Computed values

Compound  Space group  System  Theory  Result  measured
Ti2Si3  No. 69  (1 0 1)-oriented surface  r2SCAN  surface energy per unit area 1.46 J/m2  -
PtNa2Se2  No. 36  -  r2SCAN+rVV10  cell volume per atom 21.9 Å^3/atom  -
CdIn2GeN4  Pmn21  -  HSE06+D3  theoretical energy gap 1.56 eV  -
V2NiSe4  No. 12  -  r2SCAN+rVV10  cell volume per atom 18.4 Å^3/atom  volume = 17.41 Å³/atom (diffraction)